Computed values

crystal  symmetry  system  lab value  method  remark  result
zinc-blende InAs  F-43m  -0.75% uniaxial strain along [111]  unstrained InAs (F-43m): volume = 27.79 Å³/atom (diffraction)  PBE  -  V/N 30 Å^3/atom
GeSi₃O₈  R3m  -  -  MACE-MPA-0 (machine-learned potential)  -  ΔH_f -2.6 eV atom⁻¹
L12 Ni₃Mn  Pm3̄m  -1.5% biaxial strain in the (001) plane  unstrained Ni3Mn (Pm-3m): volume = 11.60 Å³/atom (diffraction)  SevenNet-l3i5 (machine-learned potential)  -  V/N 11 Å^3/atom
AlB2-type erbium disilicide  -  -2% uniaxial strain along [0001]  -  PBEsol  -  average strain perpendicular to the loading direction 0.722 %
chalcopyrite silver aluminum telluride  -  -  -  LDA  -  electron effective mass m* 0.09 m_0
CrPAs  C2/m  +1.5% shear strain between [010] and [001]  -  PBE  -  computed energy gap 0.0 eV
Nb₂Ta₈C₅  C2/m  +1.5% uniaxial strain along [100]  -  PBEsol  -  V/N 14 Å^3/atom
open-framework Si (Si24)  Cmcm  -  Si (Fd-3m): volume = 20.02 Å³/atom (298 K, diffraction)  PET-MAD-S 1.6 (machine-learned potential)  -  V/N 22 Å^3/atom
Na3CaBiSe4  P-43m  -  -  PBEsol  -  D_calc 3.726 g/cc; nearest-neighbor distance averaged over all atoms 2.836 Å; unit-cell edge length a 6.561 Å; mean Bi-site bond distance (CN = 4) 2.851 Å
cotunnite HfO2  Pnma  -  HfO2 (amorphous): band gap = 5.7 eV (electron energy loss spectroscopy)  HSE06@PBE  -  computed energy gap 5.2 eV
GaBNSb  R3m  -  -  rev-vdW-DF2  -  V/N 15 Å^3/atom
ilmenite-type NaNbO3  R-3  -2% uniaxial strain along [11-20]  -  PET-OMat-S (machine-learned potential)  -  total energy per atom referenced to zero strain 2.244 meV atom⁻¹; uniaxial stress (+ tensile, − compressive) -2.600 GPa
Rh₆ScC₂S₂  Pm  +2% biaxial strain in the (100) plane  -  TPSS  -  computed energy gap 0.0 eV
Ir₃TaO₈  Cmmm  -2.25% uniaxial strain along [001], other dimensions held  -  PBE  doubtful  total energy per atom referenced to zero strain 9.015 meV atom⁻¹
Ga₂YN₃  P3̄m1  -  -  LDA  -  C33 417.6 GPa; C44 90.71 GPa; Poisson's ratio (Hill) 0.305; v_L (polycrystal) 6.913 km s⁻¹; transverse elastic wave velocity in the polycrystal 3.659 km s⁻¹; Debye temperature Θ_D from the average sound velocity 551.8 K
In2ScAlN4  I-42m  on the lattice of In2GaAlN4  -  mBJ  -  computed direct band gap 2.768 eV